Calculated properties

Formula	Symmetry	Case	lab value	Theory	Result
Li2B2O5	Cmcm	-	-	GGA-PBE	volume 10.2 Å³/atom
ThNF	F-43m	-	-	r²SCAN	volume 15.3 Å³/atom
Cs3PbF5 (cesium lead fluoride)	P63mc	-	-	r²SCAN	magnetic moment 0.00 μB/atom
Li2V(PO4)F2	C2	-	-	r²SCAN	density 3.35 g/cm³; energy above competing phases 11 meV/atom; cohesive energy 5.23 eV/atom
Li2MgGeO4	Pmn21	-	band gap = 5.47 eV (orthorhombic Pmn2_1, powder, 300 K, diffuse reflectance spectroscopy)	r2SCANh	calculated least direct gap 5.70 eV; density 3.41 g/cm³; energy above competing phases -14 meV/atom
CaNiSi (calcium nickel silicide)	Pnma	NM calculation	-	r²SCAN	volume 16.9 Å³/atom
Y2MnS4 (yttrium manganese sulfide)	Cmc21	-	-	GGA-PBE	magnetic moment 0.00 μB/atom
Mg(OH)2	Pmc21	-	Mg(OH)2 (P-3m1): volume = 8.20 Å³/atom (diffraction)	r2SCAN+rVV10	volume 8.0 Å³/atom